Simulation summary

Within MGGAC, CuCr$_{5}$Se$_{8}$ in #119 is found to have a density of states within about 0.4 eV of the Fermi level of 0.256 states/eV per atom, a spin polarisation near the Fermi level of 90.83 % and a largest spin moment on one atom of 3.509 μB. A (10-10)-cut slab of MgCu$_{3}$Zn$_{2}$ (thickness ≈ 11 Å) was studied in hybrid DFT (HSE06), where its work function equals 4.12 eV. Ti$_{3}$Se$_{4}$ in #12 was studied in hybrid DFT (HSE06), where its computed band gap equals 0.00 eV. Measurements on it find a band gap of 0 eV (metallic, no gap). Within DFT (r2SCAN), a (100)-oriented surface of CaLa$_{5}$Au$_{6}$ in #71 (7.9 Å thick film) is found to have a density of states within about 0.2 eV of the Fermi level of 0.788 states/eV per atom. stannite Cu$_{2}$HgGeS$_{4}$ was studied in HSE12, where its computed band gap equals 1.45 eV. In the lab, Cu2HgGeS4 (high-temperature orthorhombic, Pmn21) shows a band gap of 1.6 eV. SrRuPb$_{2}$O$_{6}$ in #14 was studied in SevenNet-l3i5 (machine-learned potential), where its formation energy equals -1.38 eV per atom. Arsenic substituting for nitrogen ($\mathrm{As_{N}}$) (site 2 of 6) in TaW$_{4}$MoN$_{6}$ in #156 (1/24 substitution) was studied in DFT-PBEsol, where its density of states within about 0.4 eV of the Fermi level equals 0.575 states/eV per atom. A 2D sheet of Sb2SSeTe in C2/m, monoclinic (1 layer) was studied in DFT (LDA), where its formation energy equals -0.19 eV per atom. Phosphorus substituting for oxygen ($\mathrm{P_{O}}$) (site 3 of 3) in Ba$_{3}$La$_{4}$O$_{9}$ in #146 (1/18 substitution) was studied in hybrid DFT (HSE06), where its substitution energy equals 5.02 eV. SrIrRh$_{2}$In$_{4}$ in #12 was studied in DFT-PBEsol, where its density of states within about 0.4 eV of the Fermi level equals 0.508 states/eV per atom. Germanium substituting for carbon ($\mathrm{Ge_{C}}$) (site 1 of 2) in Hf$_{8}$C$_{3}$N$_{4}$ in #12 (1/6 substitution) was studied in DFT (r2SCAN), where its substitution energy equals 4.40 eV. Within DFT (r2SCAN), the (11-20) surface of CaLaRh4In2 in P-6m2 (9.1 Å film) is found to have a surface energy of 1.11 J/m². Within hybrid DFT (HSE06), a (001)-oriented surface of Au$_{3}$Sn$_{2}$Sb in #15 (9.5 Å thick film) (remark: doubtful: it includes the strain energy of another functional's geometry) is found to have a surface energy of 0.59 J/m². A (311)-oriented surface of Mg$_{2}$Si (dimagnesium silicide) in #225 (11.4 Å thick film) was studied in hybrid DFT (HSE06), where its computed band gap equals 0.40 eV. In experiments on bulk Mg2Si (Fm-3m), the band gap is 0.77 eV (extrapolated to 0 K). Within HSEsol, CaCdC$_{4}$N$_{4}$S$_{4}$ in #5 is found to have a volume of 19.2 Å³ per atom. Within DFT-PBEsol, gold substituting for cobalt ($\mathrm{Au_{Co}}$) (next to 6 Co and 6 Ru) in Ru$_{2}$IrCo$_{2}$ in #160 (12.5% Au-doped) is found to have a lattice constant a of 2.637 Å, a lattice constant c of 31.76 Å, a mean distance from the doped site to its 12 nearest neighbours of 2.658 Å and a change in volume per atom of 2.663 %.